Calculated properties

With GGA-PBEsol, we obtain for Ge3Si (P3m1) (-1.2% biaxial strain in the (0001) plane) (remark: doubtful: the gap is so narrow that the bands may be crossed or inverted) a theoretical lowest direct bandgap of 0.205 eV.
With DFT-LDA, we obtain for Sn2S3Se (P21/m) a theoretical lowest direct bandgap of 0.817 eV.
Calculations on Hg2ZnTe3 (C2) with PBE+D3(BJ) yield a theoretical lowest direct bandgap of 0.748 eV.
Calculations on 2H-tungsten diselenide with optB88-vdW yield a theoretical lowest direct bandgap of 1.445 eV. As measured, WSe2 (P63/mmc) has a smallest direct gap of 1.69 eV (0 K, reflectance of the A exciton).